crystal & symmetry & system & method & remark & result & lab value \\
\hline
TaNb$_{5}$HgBi intermetallic & Cmcm & (010) surface plane & r²SCAN & on (010), O next to Hg, H to Nb & r2SCAN dissociative adsorption energy of H$_{2}$O (adjacent fragments) 1.20 eV & - \\
MgSe & I4/m & - & r²SCAN+rVV10 & - & ΔE$_{f}$ -1.44 eV atom⁻¹ & MgSe (phase not stated): formation enthalpy = -272.9 kJ/mol \\
NaTiO(PO4) & P21/c & - & r²SCAN & - & ρ$_{calc}$ 3.35 g/cm^3; formation energy with respect to competing phases -17 meV atom⁻¹; energy of cohesion 5.73 eV atom⁻¹ & - \\
Sn2GeO6 & Pbcn & - & HSE & - & calculated minimum direct energy gap 3.36 eV; calculated band-gap energy (incl. SOC) 3.35 eV & - \\
Zr$_{7}$PtB$_{8}$N$_{2}$ & P$\bar{6}$m2 & - & r²SCAN & - & V/N 11.7 A^3/atom & - \\
Pb$_{5}$Tc$_{2}$O$_{12}$ (lead technetium oxide) & Cmcm & - & r²SCAN & - & V/N 20.4 A^3/atom & - \\
Na$_{2}$SnGeP$_{2}$ & Pmc2$_{1}$ & - & r²SCAN+rVV10 & - & V/N 23.2 A^3/atom & - \\
BaLaH$_{3}$O & P2$_{1}$/m & - & r²SCAN+rVV10 & - & net spin moment 0.00 μB/atom & - \\
(0001) SrAlGeH surface & P3m1 & - & r²SCAN & may be polar & surface energy per unit area 0.79 J/m^2 & - \\
SrMgHf$_{2}$S$_{6}$ (strontium magnesium hafnium sulfide) & C2/m & neutral V$_{S}$, in the sulfur-rich limit & r²SCAN & - & ΔE$_{f}$ 4.49 eV & - \\
(100) defect chalcopyrite HgAl$_{2}$S$_{4}$ surface & - & sites: 1 & the study of adsorption in the RPA (on RPBE's orbitals and r²SCAN+rVV10's structures) & - & E$_{ads}$^RPA(CO) -0.57 eV & - \\
(01$\bar{1}$2) Mo$_{3}$ON surface & P$\bar{3}$m1 & - & r²SCAN & - & workfunction 4.81 eV & - \\
CoTe$_{3}$ (cobalt telluride) & Im$\bar{3}$ & - & r²SCAN+rVV10 & - & maximum local magnetic moment 1.51 Bohr magnetons; μ_0M_s 0.17 T; absolute value of the spin polarization at E$_{F}$ 99 %; energetic preference for ferromagnetism over the lowest-lying alternative ordering 52 meV per magnetic atom & - \\
Zr2AuN & Cmcm & - & r²SCAN & - & V/N 16.0 A^3/atom & - \\
CuSb$_{31}$O$_{48}$ & P1 & - & r²SCANh & - & calculated band-gap energy (incl. SOC) 1.33 eV; ρ$_{calc}$ 5.61 g/cm^3; formation energy with respect to competing phases 37 meV atom⁻¹ & - \\
hollandite-type IrO$_{2}$ & - & - & r²SCAN & - & average surface energy of the equilibrium crystal shape 1.21 J/m^2; flatness of the Wulff polyhedron 1; elongation ratio of the Wulff shape 1.39; formation energy of a 5-nanometer particle -0.665 eV atom⁻¹ & - \\
Na$_{4}$P$_{2}$Se$_{6}$ & P$\bar{1}$ & start: r²SCAN & G₀W₀@r²SCAN & - & lowest direct E$_{g}$^QP (G0W0 from r2SCAN) 3.70 eV; minimum direct gap minus fundamental gap from G0W0 on top of r2SCAN 0.13 eV & - \\
CdZn$_{3}$O$_{4}$ (cadmium zinc oxide) & P3m1 & - & HSE & - & calculated minimum direct energy gap 1.75 eV; calculated band-gap energy (incl. SOC) 1.74 eV; ρ$_{calc}$ 5.97 g/cm^3; formation energy with respect to competing phases 42 meV atom⁻¹ & CdZn3O4 (alloy, P63mc): band gap = 2.46 eV (film, near-band-edge luminescence) \\
GeIr$_{2}$O$_{6}$ & Pmma & - & r²SCAN & - & ΔE$_{f}$ -1.19 eV atom⁻¹ & - \\
Sr$_{15}$Cu$_{32}$MgO$_{32}$ (strontium copper magnesium oxide) & P$\bar{4}$m2 & - & B3LYP & - & V/N 15.3 A^3/atom & - \\
NaTaWS4 & Pmmn & - & r²SCAN & - & net spin moment 0.00 μB/atom & - \\
IrCu$_{2}$Zn intermetallic & Cmcm & - & r²SCAN & - & ΔE$_{f}$ -0.06 eV atom⁻¹ & - \\
TlMoO3 & Pm-3m & (110) surface & r²SCAN+rVV10 & - & surface energy per unit area 0.77 J/m^2 & - \\
TaPt$_{5}$Zn intermetallic & P4/mmm & - & r²SCAN & - & ρ$_{calc}$ 18.22 g/cm^3; formation energy with respect to competing phases 51 meV atom⁻¹; energy of cohesion 6.03 eV atom⁻¹; density of states at the Fermi energy 0.34 per eV per atom & - \\
Ca$_{2}$Bi$_{2}$O$_{7}$ (calcium bismuth oxide) & Fd$\bar{3}$m & - & r²SCAN & - & V/N 14.2 A^3/atom & - \\
Ti$_{4}$Ni$_{5}$Sb$_{5}$ (titanium nickel antimonide) & I$\bar{4}$ & (310) surface plane, nonmagnetic calculation & r²SCAN & - & surface energy per unit area 1.58 J/m^2 & - \\
Hf$_{4}$C$_{3}$N & R$\bar{3}$m & - & r²SCAN & - & shear modulus 201 GPa; Young's modulus 476 GPa & - \\
Ti$_{3}$Re$_{2}$AgCd intermetallic & Cmmm & - & revTPSS & - & ΔE$_{f}$ -0.27 eV atom⁻¹ & - \\
Hg$_{6}$SiAs$_{2}$S$_{2}$F$_{6}$ & P3m1 & - & r²SCAN+rVV10 & - & V/N 22.4 A^3/atom & - \\
lammerite (Cu3(AsO4)2) & P21/c & - & r²SCAN & - & calculated E$_{gap}$ 1.23 eV & - \\
NbSe$_{2}$ (niobium selenide) & P$\bar{6}$2c & nonmagnetic calculation & r²SCAN+rVV10 & - & V/N 23.0 A^3/atom & NbSe2 (P-6m2): volume = 21.56 Å³/atom (diffraction) \\
Ir4Zn & I4/m & (121) surface & r²SCAN & - & workfunction 5.26 eV & - \\